Computed values

Sc3As2S (Immm) by r²SCAN → formation energy -1.80 eV per atom
MgSO4 (Pnma) by r²SCAN → formation energy -2.12 eV per atom [experiment: formation enthalpy = -1290 kJ/mol (powder, 298.15 K, HCl solution calorimetry by Ko and Daut)]
Ba3InAs3 (Pnma) by r²SCAN+rVV10 → formation energy -1.23 eV per atom
c-Zr3N4 (I-43d) by r²SCAN → formation energy -1.75 eV per atom
BaMg5Hg2 (Immm) by r²SCAN → formation energy -0.28 eV per atom
Nb4O5 (P4_2/nmc) by GGA-PBEsol → formation energy -2.26 eV per atom
L10 MnPd by r²SCAN → formation energy -0.55 eV per atom
Ag2CdSiS4 (Pmn2_1) by HSE → formation energy -0.58 eV per atom